r²SCAN run on BeCd3Se2Te2 in Cmm2, No. 35 (remark: without LO-TO splitting) finished: top optical phonon = 403 cm-1
PBEsol run on Ba2BiNbO6 in C2/m, No. 12 (remark: without LO-TO splitting) finished: top optical phonon = 738 cm-1
HSEsol run on CaMgNi4 in F-43m, No. 216 (remark: without LO-TO splitting) finished: top optical phonon = 298 cm-1
PBEsol run on scheelite-type YVO4 in I41/a (remark: without LO-TO splitting) finished: top optical phonon = 832 cm-1; vs expt.: highest zone-centre phonon 828 cm⁻¹ (Raman scattering)
HSE06 run on Sr6SnGeNF in F-43m, No. 216 (remark: without LO-TO splitting) finished: top optical phonon = 392 cm-1
r²SCAN run on Ti4Al3 in P6/mmm, No. 191 (remark: without LO-TO splitting) finished: top optical phonon = 502 cm-1
HSE06 run on Zr6NiGa2 in P-62m, No. 189, under an applied pressure of 2 GPa (remark: without LO-TO splitting) finished: top optical phonon = 228 cm-1
PBEsol run on TaNiGe in P63mc, No. 186 (remark: without LO-TO splitting) finished: top optical phonon = 273 cm-1
HSE06+D3(BJ) run on As4Se5 in P21/m, No. 11 (remark: without LO-TO splitting) finished: top optical phonon = 270 cm-1
PET-OMat-S (machine-learned potential) run on AuCd-type NbPt, sheared by +1.8% between the [010] and [001] axes (remark: without LO-TO splitting) finished: top optical phonon = 198 cm-1
r²SCAN run on MgZnSi2Sb3P in P1, No. 1, uniaxially strained by -0.8% along [001] (remark: without LO-TO splitting) finished: top optical phonon = 434 cm-1
PBEsol run on Sc2RuPt in P4/mmm, No. 123, +2% biaxial strain parallel to (100) (remark: without LO-TO splitting) finished: top optical phonon = 318 cm-1
HSE06 run on BaSbBiO6 in P312 (remark: without LO-TO splitting) finished: top optical phonon = 658 cm-1
PBEsol run on Cs3LaLu2S6 in Cm, No. 8 (remark: without LO-TO splitting) finished: top optical phonon = 265 cm-1
MACE-MPA-0 (machine-learned potential) run on CuCoP in F-43m, No. 216 (remark: without LO-TO splitting) finished: top optical phonon = 328 cm-1
r²SCAN run on Na2In3Br5 in C2/m, No. 12 (remark: without LO-TO splitting) finished: top optical phonon = 168 cm-1